{"formula": "Cu2ZnSnO4", "sg": "P4mm", "case": "at p = 3 GPa", "xc": "revPBE+D3(BJ)", "computed Eg [eV]": 0.0}
{"formula": "HfPdSe4", "sg": "P2/m", "case": "(100) biaxial strain, ε = +1%", "xc": "DFT-PBE", "near-Fermi-level density of states (DOS, window half-width ≈ 0.2 eV) [states/eV per atom]": 0.217}
{"formula": "In2GaAl2As5", "sg": "R3m", "case": "(11-20) biaxial strain, ε = -2%", "xc": "DFT-PBEsol", "εzz (z normal to the (11-20) plane) [%]": 1.457}
{"formula": "Ag2CoSb", "sg": "Fm-3m", "case": "on the lattice of Ag2CoAl", "xc": "DFT-PBE", "computed Eg [eV]": 0.0}
{"formula": "TiVO4", "sg": "Cmmm", "case": "on the lattice of HfVO4", "xc": "DFT-PBE", "total magnetic moment per atom [Bohr magnetons per atom]": 0.2}
{"formula": "Sr2TiN2Cl2", "sg": "I4/mmm", "xc": "SevenNet-0 (machine-learned potential)", "remark": "without LO-TO splitting", "ω_max(Γ) [cm⁻¹]": 432}
{"formula": "TaVMoO8", "sg": "P1", "xc": "PBE0", "remark": "doubtful: the cell's symmetry or starting geometry may have kept it from a lower structure", "computed Eg [eV]": 3.1}
{"formula": "ZrTaNb2N4", "sg": "Pmm2", "xc": "DFT-PBEsol", "atomic volume [Å³ per atom]": 11}
{"formula": "SbBN2", "sg": "R3", "xc": "MACE-MPA-0+D3(BJ) (machine-learned potential)", "atomic volume [Å³ per atom]": 15}
{"formula": "zirconium orthosilicate", "sg": "I41/amd", "case": "uniaxial [110] strain of -4.5%", "xc": "rigid-ion Morse (force field)", "atomic volume [Å³ per atom]": 11, "observed": "unstrained ZrSiO4 (I41/amd): volume 10.95 Å³/atom (diffraction)"}
{"formula": "RuCo4Cu", "sg": "C2/m", "xc": "MACE-MPA-0 (machine-learned potential)", "ΔHf [eV/atom]": 0.2}
{"formula": "NaLaZn2Cd2P4", "sg": "Pm", "case": "uniaxial [010] strain of +2%", "xc": "HSE06@PBE", "computed minimum direct band gap [eV]": 1.185}
{"formula": "Au2CuSn", "sg": "P3m1", "xc": "PET-OMat-S (machine-learned potential)", "ΔHf [eV/atom]": 0.1}
{"formula": "In2GaAlS6", "sg": "R3", "xc": "DFT (LDA)", "hole conductivity effective mass (directional harmonic mean) [m₀]": 0.645}
{"formula": "NiAs-type chromium antimonide", "sg": "P63/mmc", "case": "alternating spin-up and spin-down (10-10) planes", "xc": "DFT-PBE", "total magnetic moment per atom [Bohr magnetons per atom]": 0.0}
{"formula": "GaAsP2S6", "sg": "R3", "case": "lattice parameters set to GaAsP2Se6 values", "xc": "r²SCAN+rVV10", "remark": "without LO-TO splitting", "ω_max(Γ) [cm⁻¹]": 548}